DFT results

[DFT-HSE06] TiNi2In in Fm-3m: formation enthalpy = -0.38 eV/atom; vs expt.: formation enthalpy = -114 kJ/mol, or -0.295 eV per atom (by high-temperature direct reaction calorimetry)
[r2SCAN+D3(BJ)] CuAl₄InO₈ in R3m, rhombohedral: formation enthalpy = -2.60 eV/atom
[DFT (LDA)] MgZn₃Te₄ in P-4m2, tetragonal: calculated band gap = 1.23 eV; vs expt.: MgZn3Te4 (alloy, F-43m): band gap = 2.4 eV (UV-vis-NIR transmittance)
[DFT (LDA)] magnesium thioaluminate in P-42m, tetragonal: lowest Γ-point phonon frequency excluding acoustic modes (imaginary reported as negative) = 126.1 cm^-1